Simulation summary

LaBi2O4Cl [P4/mmm, no. 123] / HSE06 hybrid DFT / computed E_g 2.20 eV; vs expt.: LaBi2O4Cl (P21/c): band gap = 2.79 eV (powder, optical absorption edge)
CeNiC2 [Amm2, no. 38] / DFT (PBE) / largest site-resolved magnetic moment 0.42 μ_B / magnetisation μ_0M 0.00 T / absolute value of the spin polarization at E_F 0.0 % / energy by which FM order is favored over the best competing order -4 meV per magnetic atom
LaNiAsO6 [P312, no. 149] / r2SCAN meta-GGA / volumetric mass density 5.67 g/cm^3 / cohesion energy 5.16 eV per atom
NiIn2Te4 [I4/m, no. 87] / r2SCAN meta-GGA / G-modulus 17 GPa / E-modulus 40 GPa
NiF3 (nickel(III) fluoride) [R-3, no. 148] / PBE+U / computed smallest direct gap 1.07 eV
Sc7AlC6 [R3, no. 146] / r2SCAN+rVV10 / volumetric mass density 3.76 g/cm^3 / cohesion energy 6.27 eV per atom
Pt2ZrIn [Fm-3m] / DFT (PBE) / computed E_g 0.00 eV
LuC8 [P6/mmm, no. 191] / r2SCAN meta-GGA / volume 10.0 Å³/atom